Simulation summary

hexagonal NbB<sub>2</sub>; rVV10; formation enthalpy: -0.65 eV/atom [experiment: formation enthalpy -251.2 kJ/mol (298 K)]
monoclinic WO<sub>2</sub>; HSE06+D3; formation enthalpy: -1.84 eV/atom [experiment: formation enthalpy -589.6 kJ/mol (298 K, Kubaschewski thermochemical tables)]